DFT results

Task: estimate the r²SCAN result for Pt27Cu5 (No. 65).
Answer: formation energy -0.1 eV per atom

Task: estimate the HSE06 result for SrCuAs (No. 194).
Answer: theoretical Eg (direct) 0.89 eV and theoretical band gap with SOC 0.47 eV

Task: estimate the r²SCAN result for Ti4NbOs (No. 12) (remark: the magnetic order is undecided).
Answer: magnetization M 0.0 μB per atom

Task: estimate the r²SCAN result for the (210) surface of Zr3RuOs2B3 (No. 51).
Answer: work function Φ 3.5 eV

Q: What does r²SCAN give for the (001) surface of Ta7V3O20 (Cmmm)?
A: The surface formation energy is 1.6 J/m^2.

Task: estimate the r²SCAN result for Ge4Ir4O5 (P-1).
Answer: V/N 17 Å^3/atom

Task: estimate the PBEsol result for VCoB3 (No. 63).
Answer: V/N 8 Å^3/atom
As measured, it has a volume of 7.95 Å³/atom (diffraction).

Task: estimate the r²SCAN result for K7Sc2In7O16 (R3m).
Answer: density 5.07 g/cm3, energy relative to competing phases 62 meV per atom and energy of cohesion 4.41 eV per atom

Q: What does r²SCAN give for a hydrogen interstitial in tetragonal tungsten monoboride?
A: The H–host binding energy for a single guest atom is -1.79 eV, the relaxation volume Ω_rel of an interstitial hydrogen atom is 2.7 Å3 and the change in total magnetic moment of the cell on adding one H atom is 0.00 Bohr magnetons.

Q: What does PBEsol give for Hg2Nb2O7 pyrochlore?
A: The shear modulus is 69 GPa and the modulus of elasticity is 181 GPa.

Task: estimate the r²SCAN result for a neutral N vacancy in BaHfN2 (Pna21) (N-rich).
Answer: defect formation energy 4.3 eV

Task: estimate the r²SCAN result for nickel monosilicide (No. 59).
Answer: formation energy -0.4 eV per atom
When NiSi (Pnma) is measured, the formation enthalpy is -20.6 kcal/mol, or -0.447 eV/atom (298 K).

Task: estimate the r²SCAN result for NiPdAlGe2 (P3m1).
Answer: theoretical VBM–CBM gap 0.0 eV

Q: What does r²SCAN+rVV10 give for Ba3Cu2Ge2O3 (No. 139)?
A: The shear modulus is 40 GPa and the modulus of elasticity is 103 GPa.

Q: What does r²SCAN give for Sc2Se (No. 129)?
A: The V/N is 22 Å^3/atom.

Task: estimate the r²SCAN result for the (013) surface of orthorhombic TiNiSi (No. 62) (without spin polarization).
Answer: work function Φ 4.4 eV

Q: What does r²SCAN give for Y9Hf10N20 (P-1)?
A: The formation energy is -2.0 eV per atom.

Q: What does r²SCAN give for Co3FeN4 (P-43m)?
A: The bulk modulus is 193 GPa.

Task: estimate the r²SCAN result for titanium dioxide (No. 12).
Answer: bulk modulus 193 GPa
When TiO2 (rutile, P42/mnm) is measured, the bulk modulus is 211 GPa.

Task: estimate the r²SCAN result for lead dioxide (No. 60).
Answer: density 9.55 g/cm3, energy relative to competing phases 6 meV per atom, energy of cohesion 3.79 eV per atom and N(EF) 0.02 per eV per atom
In experiments on PbO2 (plattnerite, P42/mnm), the density is 9.63 g/cm³ (calculated from X-ray cell). In experiments on PbO2 (tetragonal, P42/mnm), the cohesive energy is 3.3235 eV per atom (0 K).

Task: estimate the r²SCAN result for TaW2Pd (No. 123).
Answer: density 16.91 g/cm3, energy relative to competing phases 28 meV per atom, energy of cohesion 7.19 eV per atom and N(EF) 0.38 per eV per atom

Task: estimate the r²SCAN+rVV10 result for a silver interstitial in Mg4HfTe6 (No. 162).
Answer: change in total magnetic moment of the cell on adding one Ag atom 0.00 Bohr magnetons

Q: What does r²SCAN+rVV10 give for K4YSb3Te8 (No. 166)?
A: The bulk modulus is 33 GPa.

Task: estimate the r²SCAN+U+rVV10 result for LiCuO2 (No. 59).
Answer: density 4.57 g/cm3 and energy relative to competing phases 62 meV per atom

Q: What does r²SCAN give for Ta2FeNiGe2 (P21/m)?
A: The V/N is 14 Å^3/atom.

Q: What does r²SCAN+rVV10 give for the (101) surface of Be2SiC2 (No. 137)?
A: The surface formation energy is 2.1 J/m^2.

Q: What does r²SCAN give for Co3IrPd4 (R-3m)?
A: The formation energy is 0.0 eV per atom.

Q: What does r²SCAN+rVV10 give for AgAl2Br8 (C2/m)?
A: The magnetization M is 0.0 μB per atom.

Q: What does r²SCAN give for the (100) surface of Ag7RhP8N16 (No. 3) (remark: may be polar)?
A: The surface formation energy is 1.5 J/m^2.

Q: What does r²SCAN give for the (0001) surface of YTiNb2S6 (No. 182)?
A: The work function Φ is 2.3 eV.

Q: What does PBEsol give for Ba2Nb4O7 (I4/mmm)?
A: The density is 6.82 g/cm3, the energy relative to competing phases is 59 meV per atom and the N(EF) is 0.28 per eV per atom.

Q: What does r²SCAN+D4 give for V4O9 (No. 12)?
A: The density is 3.74 g/cm3, the energy relative to competing phases is 41 meV per atom and the N(EF) is 0.23 per eV per atom.
In experiments on V4O9 (orthorhombic, Pnma), the density is 3.77 g/cm³ (X-ray density).